Computed values

| Compound | Symmetry | Theory | Remark | Atomic volume [Å³ per atom] | measured |
|---|---|---|---|---|---|
| TiNiSi4 | R-3m | DFT (r2SCAN) | - | 15 | - |
| chalcopyrite CdGeP2 | I-42d | DFT (PBE) | - | 23 | volume = 22.15 Å³/atom (diffraction) |
| orthorhombic PtSi | - | DFT (PBE) | - | 15 | volume = 14.95 Å³/atom (diffraction) |
| CaHCl | P63/mmc | DFT (PBE) | - | 17 | CaHCl (P4/nmm): volume = 16.96 Å³/atom (diffraction) |
| Sn2Ge3SeTe4 | Cm | DFT (PBEsol) | - | 27 | - |
| Zn2SSe | C2 | PBE+D3 | - | 21 | - |
| TiGeO4 | Imm2 | PET-OMat-S (machine-learned potential) | - | 16 | - |
| BAlSb2 | R3m | DFT (PBE) | - | 24 | - |
| Ga4AlP4Sb | Cm | GFN1-xTB (tight binding) | - | 23 | - |
| LiPdAgIn | F-43m | MACE-MPA-0 (machine-learned potential) | - | 17 | - |
| InGaBAs3 | P3m1 | DFT (PBE) | - | 22 | - |
| As2SeS2 | Cm | PET-MAD-S 1.6+D3(BJ) (machine-learned potential) | - | 23 | - |
| MoNi4 | I4/m | DFT (PBE) | - | 12 | volume = 11.66 Å³/atom (diffraction) |
| Ge3Si5 | Cm | PET-MAD-S 1.6 (machine-learned potential) | - | 22 | - |
| WMoTe4 | Cm | r2SCAN+rVV10 | - | 26 | - |
| LiZn2Mn3O8 | R3m | MACE-MPA-0 (machine-learned potential) | - | 11 | - |
| LaSi2NbO8 | I-4m2 | MACE-MPA-0 (machine-learned potential) | - | 12 | - |
| Ga4As3P | P-43m | PBEsol+D3 | - | 22 | - |
| RuPd2Bi3 | R-3c | AM05 | - | 22 | - |
| L12 Fe3Ni | Pm-3m | MACE-MPA-0 (machine-learned potential) | - | 12 | - |
| Fe | Fm-3m | DFT (r2SCAN) | doubtful | 10 | volume = 11.58 Å³/atom (diffraction) |
| Ta3NbV2AsP5 | Cm | MACE-MPA-0 (machine-learned potential) | - | 15 | - |
| Bi2O2Se | I4/mmm | DFT (PBEsol) | - | 18 | volume = 18.49 Å³/atom (diffraction) |
| TiWAsP | Imm2 | PET-OMAD-S (machine-learned potential) | - | 15 | - |
| Ta5NbC6 | Pmmm | DFT (PBEsol) | - | 11 | - |
| alpha-cristobalite GeO2 | P41212 | PET-MAD-S 1.6+D3(BJ) (machine-learned potential) | - | 14 | GeO2 (P42/mnm): volume = 9.26 Å³/atom (diffraction) |
| tetragonal SrTiO3 | - | rev-vdW-DF2 | - | 12 | volume = 11.84 Å³/atom (diffraction) |
| NaCl-type BaTe | - | SevenNet-0 (machine-learned potential) | - | 44 | volume = 42.62 Å³/atom (diffraction) |
| NiAs-type CrSb | P63/mmc | DFT (PBEsol) | - | 19 | volume = 19.88 Å³/atom (diffraction) |
| Sr2CdSi2O7 | P-421m | DFT (PBEsol) | - | 15 | - |
| K2TaNbO6 | Imm2 | DFT (PBE) | - | 13 | - |
| YScInN3 | Imm2 | PET-OMat-S (machine-learned potential) | - | 13 | - |